Ag1 Cu1 [P4/mmm, tetragonal]; PET-OMAD-S (machine-learned potential); lowest optical-branch frequency at the BZ center (negative for an imaginary mode): 152.8 1/cm
cubic zinc sulfide, (001) biaxial strain, ε = +2.4%; DFT (r2SCAN); hole effective mass (harmonic mean over directions): 0.391 m₀ [expt.: unstrained ZnS (zincblende, F-43m): hole mass = 0.59 m_e (300 K)]
Cr2 Mn4 V1 W1 [R3̄m, rhombohedral]; AM05; average DOS within approximately ±0.2 eV of the Fermi level: 1.335 states/eV per atom
Al2 Ta1 Ti1 [Cmmm, orthorhombic]; MACE-MPA-0 (machine-learned potential); V/N: 16.3 Å^3/atom
In1 N4 Sc2 Y1 [P4mm, tetragonal], (001) biaxial strain, ε = -1.5%; PET-MAD-S 1.6 (machine-learned potential) (remark: without LO-TO splitting); highest Γ-point phonon frequency: 593 1/cm
CuPt-ordered Ga2PAs [R3m]; GW (G₀W₀@PBE); calculated band gap E_g: 1.84 eV [expt.: Ga2PAs (alloy, F-43m): band gap = 2.0 eV (300 K)]
silver [Fm3̄m, cubic]; DFT (r2SCAN); elastic stiffness constant C44: 45.91 GPa [expt.: C44 = 46.5 GPa (single crystal, 300 K)]
HgAs2O6 [P-31m], +1.5% biaxial strain in the (0001) plane; PW91; calculated band gap E_g: 0.61 eV
PbGe3Si2N8 [Pm]; MACE-MPA-0 (machine-learned potential) (remark: without LO-TO splitting); highest Γ-point phonon frequency: 828 1/cm
As4 Br1 Cl1 I2 Se4, sheet, uniaxial strain of +1.5% parallel to the shortest primitive vector; DFT (PBEsol); hole effective mass (harmonic mean over directions): 1.085 m₀; energy relative to the unstrained structure: 1.096 meV per atom; in-plane uniaxial stress (+ tensile, − compressive): 0.811 N/m
Al1 Mn2 Nb1 [Fm3̄m, cubic], (001) biaxial strain, ε = +0.5%; DFT (LDA); average DOS within approximately ±0.2 eV of the Fermi level: 0.851 states/eV per atom; mean magnitude of the group velocity on the Fermi surface: 2.224 10⁵ m/s; spin polarization around the Fermi energy: -84.29 %; highest spin moment of any atom: 1.097 μ_B
A15 Nb₃Ir, (001) in-plane biaxial strain of +2.4%, no out-of-plane cell relaxation; DFT (r2SCAN) (remark: doubtful: the k-mesh, or the interpolation on it, may be too coarse); average DOS within approximately ±0.2 eV of the Fermi level: 0.565 states/eV per atom
As3 Ga2 In2 P1 [Pm, monoclinic]; PET-OMat-S (machine-learned potential) (remark: without LO-TO splitting); highest Γ-point phonon frequency: 320 1/cm
In2 Pd3 [R3̄m, rhombohedral]; DFT (PBE); average DOS within approximately ±0.2 eV of the Fermi level: 0.412 states/eV per atom; ħω_p (directional average): 6.782 eV; ω_p (basal plane): 6.873 eV; Drude plasma energy ħω_p along the c axis: 6.597 eV; product of resistivity and electron mean free path, averaged over directions: 9.420 10⁻¹⁶ Ω m²; ab-plane ρ × λ: 9.103 10⁻¹⁶ Ω m²
RhTe [P63/mmc]; MACE-MPA-0 (machine-learned potential) (remark: without LO-TO splitting); highest Γ-point phonon frequency: 156 1/cm
Cs2 Nb1 O6 Ta1 [Fm3̄m, cubic], pressure: 2.5 GPa; AM05; calculated lowest direct band-gap energy E_dir: 1.478 eV